DFT results

We ran GGA-PBEsol on arsenic at a substitutional site in tetragonal Ir (I4/mmm) (1/36 substitution) and found that its density of states N(E) averaged over approximately E_F ± 0.4 eV is 0.947 states/eV per atom.
When indium incorporated on the gallium sublattice (3-fold site) in tetragonal FeGa₃ (P4₂/mnm) (1/24 substitution) is calculated with vdW-DF3-opt2, the calculated largest E_g near the Fermi energy is 0.422 eV and the calculated HOMO-LUMO energy gap ΔE_HL is 0.422 eV.
We ran r2SCAN meta-GGA on tetragonal LaAu₂ZnGa (I4̄m2) and found that its cell volume per atom is 21 Å3/atom.
We ran HSE06 hybrid DFT on SrCaAu2Zn2 (P-3m1) (remark: doubtful: it includes the strain energy of another functional's geometry) and found that its ΔE_f is -0.6 eV atom⁻¹.
Measurements on NiTe (P63/mmc) find a volume of 18.15 Å³/atom (diffraction). We ran PET-OMat-S (machine-learned potential) on NiTe (I4/m) and found that its cell volume per atom is 20 Å3/atom.
When a neutral niobium-on-platinum antisite defect (site 1 of 2) in tetragonal Nb₅Pt₄Cu (P4/mmm) (40-site supercell) is calculated with r²SCAN+SOC, the density of states N(E) averaged over approximately E_F ± 0.4 eV is 0.745 states/eV per atom.
We ran HSE06 hybrid DFT on tetragonal AgCr₄MnSe₈ (I4̄m2) and found that its largest local magnetic moment (spin contribution) is 4.405 Bohr magnetons.
When Bi substituting for Ta in Sr2TaRuO6 (Fm-3m) (1 in 4) is calculated with GGA-PBEsol (remark: doubtful: the cell isn't fully relaxed), the substitution energy E_sub is 8.9 eV.